Computed values

* fcc germanium, no spin: r2SCAN meta-GGA cell volume per atom 19.0 Å^3/atom [expt.: Ge (Fd-3m): volume 22.63 Å³/atom (298 K, diffraction)]